According to PBEsol, ZrSn₃C₄ (P-43m, cubic) (+0.5% uniaxial strain along [001]) has a volume of 16.1 Å³ per atom.
At the GFN1-xTB (tight binding) level, wurtzite AlP (+1% uniaxial strain along [1-100]) shows a volume of 21.6 Å³ per atom.
At the PET-OMat-S (machine-learned potential) level, ScZrRu₃Ni₃ (P-4m2, tetragonal) (-0.8% uniaxial strain along [110]) shows a volume of 14.1 Å³ per atom.
According to LDA, rutile MoO₂ (P4₂/mnm, tetragonal) has a volume of 10.6 Å³ per atom. In experiments on MoO2 (P42/mnm), the volume is 11.02 Å³/atom (diffraction).
At the AM05 level, Sc2Pb (P63/mmc) shows a volume of 23.0 Å³ per atom.
At the EAM (force field) level, C15 MgCu₂ (at 5 GPa) shows a volume of 14.6 Å³ per atom. Experiment gives MgCu2 (Fd-3m) at ambient pressure a volume of 14.42 Å³/atom (diffraction).
At the PBEsol level, Hf2Si2PI (P4mm) shows a volume of 18.9 Å³ per atom.
According to rev-vdW-DF2, ordered SnCdS₀.₅Se₁.₅ (Pm, monoclinic) has a volume of 24.6 Å³ per atom.
According to PBE+D3(BJ), zinc-blende CdS (F-43m, cubic) has a volume of 25.1 Å³ per atom. As measured, CdS (F-43m) has a volume of 24.81 Å³/atom (diffraction).
According to r²SCAN, ordered Cd₀.₅Hg₀.₅Se (P3m1, trigonal) has a volume of 29.3 Å³ per atom.
According to PET-MAD-S 1.6 (machine-learned potential), InGa₅As₂Sb₄ (P3m1, trigonal) has a volume of 27.8 Å³ per atom.
According to PBE, MnMoGe₂ (P2₁, monoclinic) (+1% biaxial strain in the (001) plane) has a volume of 15.1 Å³ per atom.
At the LAK level, HfNb3Si3Ge (Pm) shows a volume of 16.4 Å³ per atom.
At the MACE-MPA-0 (machine-learned potential) level, MgCd₂CoO₄ (Cm, monoclinic) (-3% uniaxial strain along [001]) shows a volume of 14.4 Å³ per atom.
At the PBEsol level, GeSi₅ (I-4m2, tetragonal) shows a volume of 20.4 Å³ per atom.
At the rev-vdW-DF2 level, ordered Sn₀.₅Ge₀.₅Se₀.₂₅S₀.₂₅Te₀.₅ (Pm, monoclinic) (-3% biaxial strain in the (001) plane) shows a volume of 26.4 Å³ per atom.
According to PBE+D3(BJ), CdPtCl₆ (R-3m, rhombohedral) has a volume of 29.2 Å³ per atom.
According to SevenNet-l3i5 (machine-learned potential), Sr2SnPbO6 (P4/mmm) has a volume of 14.9 Å³ per atom.
According to PET-OMat-S (machine-learned potential), AlTaO₄ (P-4m2, tetragonal) (at 4.5 GPa) has a volume of 9.9 Å³ per atom. Measurements on AlTaO4 (C2/m) at ambient pressure find a volume of 11.73 Å³/atom (diffraction).
According to PBEsol, TiSi3C4 (P-4m2) (+1.2% uniaxial strain along [001]) has a volume of 11.0 Å³ per atom.
At the PBE level, ZrNiAs (Pnma) shows a volume of 15.5 Å³ per atom.
According to PBEsol, ordered Sc₀.₅Al₀.₅N (P4/mmm, tetragonal) has a volume of 9.9 Å³ per atom.
At the PBEsol level, MnRhNiGe (F-43m, cubic) shows a volume of 12.7 Å³ per atom.
According to PET-OMat-S (machine-learned potential), Co₃Sn₂ (R-3m, rhombohedral) has a volume of 15.5 Å³ per atom.